Computed values

lanthanum aluminum germanide in P6̄m2, no. 187 by DFT-HSE06 → calculated bandgap 0.00 eV; vs experiment: LaAlGe (I41md): band gap = 0 eV (a metal, no gap)
Li₄Rb₄Te₃Se in I4mm, no. 107 by DFT-HSE06 → highest zone-center phonon frequency of the computed cell 331.2 1/cm, mixing enthalpy with respect to P4/nmm RbLiTe and P4/nmm RbLiSe 7.804 meV/atom
PdNiMg₂ in Fm3̄m, no. 225, same cell size and shape as Mg₂NiCu by optPBE-vdW (remark: without LO-TO splitting) → maximum zone-center phonon frequency (no LO-TO splitting) 302 1/cm
NbSi₅C₄Ge₂ in P3m1, no. 156 by SevenNet-0 (machine-learned potential) (remark: without LO-TO splitting) → maximum zone-center phonon frequency (no LO-TO splitting) 772 1/cm
Au₂InSb in Pmmm, no. 47 by SevenNet-l3i5 (machine-learned potential) → Voigt–Reuss–Hill shear modulus 10.16 GPa, isotropic Young's modulus in the Voigt–Reuss–Hill (VRH) scheme 29.15 GPa, C11 87.87 GPa, C12 77.91 GPa, C13 57.54 GPa, C33 101.9 GPa
VAgGe in P4/nmm, no. 129 by DFT (LDA) → density of states within about 0.2 eV of the Fermi energy 0.888 states/eV per atom
Ga₇InSe₆S₂ in P3m1, no. 156, -2% strain applied along the [112̄0] axis by HSE06+D3(BJ) → calculated bandgap 1.78 eV
In₂PdAu in Pm, no. 6 by DFT-PBEsol (remark: doubtful: it relaxed to a cell whose proportions differ from the given one's by over 8%) → lowest optical phonon frequency at Γ (imaginary shown as negative) 56.32 1/cm
Ni₄CaO₈ in R3̄m, no. 166, +1.5% (0001) biaxial strain, out-of-plane dimension fixed by DFT-PBEsol (remark: without LO-TO splitting) → maximum zone-center phonon frequency (no LO-TO splitting) 597 1/cm
InLiP in P3̄m1, no. 164 by DFT-PBEsol (remark: doubtful) → average high-frequency dielectric constant 10.37, long-wavelength index of refraction (isotropic average) 3.221
dolomite-type MgSrC₂O₆, under biaxial strain of +2% in the (0001) plane by r2SCAN+D3(BJ) → volume per atom 11.5 Å^3/atom
Al₃AsSb₂ in P3m1, no. 156, pressurized to 1 GPa by DD-PBE0 → calculated bandgap 0.88 eV
ThRbCsGeS₄ in P2/m, no. 10 by DFT-HSE06 → mass density 4.619 g/cc, mean nearest-neighbour (NN) spacing 2.939 Å, unit-cell edge length a 7.174 Å, unit-cell parameter b 4.186 Å, c 8.140 Å, angle between the a and c axes of the conventional cell 106.7 °
GeSbS₃ in R3m, no. 160 by r2SCAN+rVV10 → density of states within about 0.2 eV of the Fermi energy 0.555 states/eV per atom, Voigt–Reuss–Hill shear modulus 13.05 GPa, isotropic Young's modulus in the Voigt–Reuss–Hill (VRH) scheme 35.28 GPa, C11 81.85 GPa, C12 51.67 GPa, C13 21.25 GPa
γ-H4NBr in P4/nmm, +0.75% uniaxial strain along [100] by HSE06+D3 → lowest optical phonon frequency at Γ (imaginary shown as negative) 73.54 1/cm
TaZrScO₆ in P4₂nm, no. 102, under biaxial strain of -1.2% in the (001) plane by DFT-PBEsol → lowest optical phonon frequency at Γ (imaginary shown as negative) 61.06 1/cm